Calculated properties

Calculations on Ti2Pt2GeSi in P-4m2 ((001) biaxial strain, ε = +1.5%) with r2SCAN meta-GGA yield a volume of 17.4 Å³ per atom.
Calculations on CrNiAg4 in P6_222 with DFT (PBE) yield a volume of 16.9 Å³ per atom.
Calculations on Y6ScInN8 in C2/m with DFT (PBEsol) yield a volume of 13.7 Å³ per atom.
Calculations on Cd6S5Te in P3m1 with DFT (PBEsol) yield a volume of 26.2 Å³ per atom.
With DFT (PBEsol), we obtain for tetragonal lead titanate in P4mm ((001) biaxial strain, ε = +0.8%) a volume of 12.5 Å³ per atom. As measured, unstrained PbTiO3 (P4mm) has a volume of 12.63 Å³/atom (diffraction).
Calculations on Zr2Ti2Si3Ge in Pm (+1.2% biaxial strain in the (100) plane) with DFT-LDA yield a volume of 16.1 Å³ per atom.
With DFT (PBE), we obtain for WMoSi4 in Cmme a volume of 13.7 Å³ per atom.
Calculations on As4NI in P3m1 with DFT-LDA yield a volume of 19.8 Å³ per atom.
Calculations on Sn3Si3N8 in Pm with PET-OMat-S (machine-learned potential) yield a volume of 13.6 Å³ per atom.
Calculations on Sb2SiO5 in Cmc2_1 with DFT-LDA yield a volume of 12.8 Å³ per atom.
Calculations on Hf2Zr3C5 in R-3m with PET-OMAD-S (machine-learned potential) yield a volume of 12.5 Å³ per atom.
Calculations on SrCaZr2O6 in Imm2 with rigid-ion Morse (force field) yield a volume of 13.6 Å³ per atom.